Simulation summary

rhombohedral indium(III) oxide, (0001) surface plane, 9.8 Å film / DFT-PBE / EA: 5.02 eV; vs measured: In2O3 (Ia-3): electron affinity 4.5 eV
silicon carbide in R3m, neutral C vacancy defect, under +2% of biaxial strain in the (111) plane, 54-atom cell / DFT-PBEsol (remark: doubtful) / total magnetic moment per cell: 0.218 Bohr magnetons / highest spin magnetic moment among all atomic sites: 0.018 Bohr magnetons
MnZn in Pm-3m, (110) surface, 17.0 Å film / DFT-PBE (remark: not the ground state) / surface energy per unit area: 1.56 J/m²
Hf3Si3N8 in R3 / DFT-PBE / hole conductivity effective mass (directional harmonic mean): 1.589 m₀
ZrMoS4 in Pmmn, sheet, 2 layers / DFT (LDA) / cleavage energy Ecl: 0.39 J/m²
SnSiO4 in P-421m, (100) surface plane, 6.8 Å film / PBE+D3 / ionization potential (IP): 7.77 eV
Pb2TiNbO6 in P4/mmm, neutral O vacancy defect (next to 2 Nb), 30-atom cell / DFT-PBEsol / D(E) averaged from about 0.4 eV below to about 0.4 eV above EF: 0.287 states/eV per atom
rock-salt MgS in Fm-3m / DFT-PBEsol / cell volume per atom: 17.4 Å3/atom; vs measured: volume 17.61 Å³/atom (diffraction)
Heusler Ni2MnSn in Fm-3m, (110) surface, 4.2 Å film / DFT (LDA) / magnetic moment: 1.15 μ_B/atom
Ga2GeTe in R3m, (11-20) surface plane, 8.3 Å film / PBE+D3(BJ) (remark: doubtful: it includes the strain energy of another functional's geometry) / surface energy per unit area: 0.60 J/m²
BaFe2Se3 in Pnma, (001) surface, 4.5 Å film / DFT-PBEsol (remark: not the ground state) / ionization potential (IP): 4.76 eV
NaLiS2 in P3m1 / DFT-PBE / conduction-band effective mass: 0.48 m₀